First-principles data

Task: estimate the r²SCAN result for MgAu3Zn4 [C2/m].
Answer: calculated E_g 0.00 eV

Q: What does TM give for Mg4NiCu [P4/mcc]?
A: The calculated E_g is 0.00 eV.

Task: estimate the r²SCAN result for a CrRh2Te4(110) slab [C2/m] (11.3 Å thick).
Answer: calculated E_g 0.00 eV

Task: estimate the rev-vdW-DF2 result for a W5As4(110) slab [I4/m] (13.6 Å thick).
Answer: calculated E_g 0.00 eV

Task: estimate the r²SCAN result for a Nb6Mo5Al(001) slab [Immm] (6.8 Å thick).
Answer: calculated E_g 0.00 eV

Q: What does HSE give for the (110) surface of Ba2Bi2S5 [C2/m] (9.7 Å film)?
A: The calculated E_g is 2.04 eV.

Q: What does HSE give for a PbSnSSe(11-20) slab [R3m] (8.4 Å thick) (remark: doubtful: the cells may differ in a second way, such as a distortion that only some of them made, so their differences needn't come from the stated change)?
A: The calculated E_g is 1.40 eV.

Q: What does GGA-PBEsol give for CsLiSe [P21/m] (remark: doubtful: it relaxed to a cell whose proportions differ from the given one's by over 8%)?
A: The calculated E_g is 1.83 eV.

Q: What does HSE give for a RbAuTe(11-20) slab [P6_3/mmc] (9.4 Å thick)?
A: The calculated E_g is 2.57 eV.

Task: estimate the HSE result for Pt3ZnSb2 [Cmcm].
Answer: calculated E_g 0.00 eV

Task: estimate the B1WC result for ZrNH [P4/nmm].
Answer: calculated E_g 0.84 eV

Q: What does HSE12s give for a B19′ NiTi(001) slab (18.6 Å thick)?
A: The calculated E_g is 0.00 eV.
Measurements on bulk NiTi (martensite, P21/m) find a band gap of 0 eV (metallic, no gap).

Task: estimate the GGA-PBEsol result for FeNiTi2O6 [R3].
Answer: calculated E_g 0.00 eV

Task: estimate the HSE result for ErSeO3Cl [Pnma] (remark: doubtful).
Answer: calculated E_g 5.73 eV

Q: What does HSE give for Sc3Pd2Al4 [P-6]?
A: The calculated E_g is 0.00 eV.

Task: estimate the HSE result for an InGaP2(010) slab [Cm] (8.0 Å thick).
Answer: calculated E_g 1.96 eV
Experiment gives bulk InGaP2 (alloy, F-43m) a band gap of 1.9 eV (295 K).